DFT results

formula & symmetry & case & experiment & functional & remark & result \\
\hline
scheelite WSrO₄ & - & Lu dopant on a Sr site, 10% Lu & - & DFT (PBEsol) & doubtful: differences from other cells or methods may come from unequal k-meshes, smearings or other settings & largest spin moment on one atom 0.067 μB \\
PbClBr & #62 & (110) surface plane, 7.8 Å film & - & vdW-DF3-opt2 & - & ionization potential 6.91 eV \\
RhRb₃F₆ & #2 & - & - & PBEsol+DMFT & - & largest lasting moment of a d shell in the paramagnet 0.000 μB; largest instantaneous moment of a d shell 0.795 μB \\
ZrScBa₂O₆ & #225 & Hf dopant on a Zr site, 1 in 4 & - & DFT (PBEsol) & - & substitution energy -0.24 eV \\
NbZr₂HfN₄ & #123 & (110) surface plane, 11.2 Å film & - & r2SCAN meta-GGA & - & mean distance to the nearest neighbour 2.191 Å; distance between the film's outermost nuclei 9.448 Å; shortest distance between two atoms 2.095 Å \\
Al₃Zr₁₂Sc & #123 & - & - & OFR2 & - & density of states within about 0.4 eV of the Fermi level 1.066 states/eV per atom \\
Al₆Pd₄Nb₅Hf & #38 & - & - & mBEEF & - & density of states within about 0.4 eV of the Fermi level 0.533 states/eV per atom \\
CdI₂ & #166 & 2D slab, 1 layer & - & r2SCAN+D3(BJ)-ATM & - & cleavage energy 0.16 J/m2 \\
Ni₃Mg₂As & #194 & - & - & PET-OMat-S (machine-learned potential) & - & shear modulus (Hill average) 53.67 GPa; Young's modulus (Hill average) 139.0 GPa; elastic constant C11 195.9 GPa; elastic constant C12 72.97 GPa; elastic constant C13 67.18 GPa; elastic constant C33 209.5 GPa \\
Ir₂LaGe₂ & #129 & (100) surface plane, 8.5 Å film & bulk Ir2LaGe2 (P4/nmm): band gap 0 eV (a metal, no gap) & optB88-vdW & - & computed band gap 0.00 eV \\
In₄Pd₅Zr & #123 & (101) surface plane, 13.0 Å film & - & DFT (PBEsol) & - & density of states within about 0.2 eV of the Fermi level 0.493 states/eV per atom \\
Cu₂Y₂Te & #187 & - & - & HSE06 hybrid DFT & - & density of states within about 0.4 eV of the Fermi level 0.482 states/eV per atom \\
chalcopyrite InAgSe₂ & #122 & Ti dopant on an In site, 1 in 8 & - & WC & doubtful: it includes the strain energy of another functional's geometry & substitution energy -0.61 eV \\
ZnCu₂Au & #47 & (110) surface plane, 4.4 Å film & - & r2SCAN meta-GGA & - & surface energy 1.09 J/m2 \\
TiZnO₃ & #2 & neutral O vacancy (4-fold site), 30-atom cell, from the pure elements & - & AM05 & doubtful: it includes the strain energy of another functional's geometry & formation energy 4.80 eV \\
Ti₂C & #141 & Sn dopant on a Ti site, 1 in 16 & - & r2SCAN+SOC & doubtful: it includes the strain energy of another functional's geometry & substitution energy 2.59 eV \\